First-principles data

formula & symmetry & system & method & remark & result & observed \\
\hline
SrPtCuAl5 & Imm2 & (010) surface, 18.2 Å film & rev-vdW-DF2 & - & density of states within about 0.2 eV of the Fermi energy 0.310 states/eV per atom & - \\
MgSn$_{4}$ZnO$_{6}$ & Cm & 2D sheet, 1 layer thick & HISS & - & calculated E$_{g}$ (direct) 3.583 eV & - \\
In$_{2}$Ga$_{2}$S$_{5}$Se & C2 & - & GGA-PBEsol & - & E$_{form}$ -0.53 eV atom⁻¹ & - \\
Y$_{3}$PdZn$_{3}$Si$_{2}$ & P31m & - & LDA & - & density of states within about 0.4 eV of the Fermi energy 0.438 states/eV per atom & - \\
vanadium(III) nitride & I4$_{1}$md & - & GGA-PBEsol & - & average volume per atom 8.3 Å^3/atom & VN (Fm-3m): volume = 8.79 Å³/atom (diffraction) \\
Pt6Ni2Al & - & (001) film, about 8 Å thick (on the ordered crystal's own axes), with Ir for the outermost Pt & GGA-PBEsol & doubtful & net spin moment 0.10 μB/atom & - \\
HfZr$_{12}$Zn$_{3}$ & P4/mmm & neutral zirconium vacancy (site 2 of 5), 32-atom simulation cell & HSE & - & density of states within about 0.4 eV of the Fermi energy 0.772 states/eV per atom & - \\
Pd$_{2}$AuBi & - & (110) surface slab, ca. 9 Å thick & HSE12s & - & calculated E$_{g}$ 0.00 eV & - \\
Nb2MoSe2Te4 & P3m1 & - & r2SCAN+rVV10 & - & density of states within about 0.4 eV of the Fermi energy 0.596 states/eV per atom & - \\
RbKAuAs & Ama2 & (110) surface, 4.9 Å film & HSE & - & E$_{vac}$ − E$_{VBM}$ 2.48 eV & - \\
Cs$_{4}$CuBr$_{3}$ & Cmmm & - & DD-r2SCANH & - & calculated E$_{g}$ 3.97 eV & - \\
Ga3Al2P4Sb & Imm2 & - & DD-r2SCANH & - & calculated largest E$_{g}$ near the Fermi energy 1.607 eV; calculated E$_{LUMO}$ − E$_{HOMO}$ 1.607 eV & - \\
Ba$_{3}$Lu$_{2}$O$_{6}$(101) & I4/mmm & film 12.6 angstroms in thickness & HISS+SOC & - & E$_{vac}$ − E$_{VBM}$ 5.42 eV & - \\
RbKNaSb & F-43m & - & r²SCAN & - & lattice parameter a 8.199 Å & - \\
Ru$_{7}$Ir$_{5}$ & P3m1 & substitutional palladium impurity at the ruthenium site (site 3 of 7), with 3.57% palladium & mBEEF & - & density of states within about 0.4 eV of the Fermi energy 0.882 states/eV per atom & - \\
Y$_{5}$Ge$_{3}$ & P6$_{3}$/mcm & substitutional scandium impurity at the germanium site, with 16.7% scandium & r²SCAN & - & lattice parameter a 8.624 Å; c 6.394 Å; change in cell volume per atom 3.034 % & - \\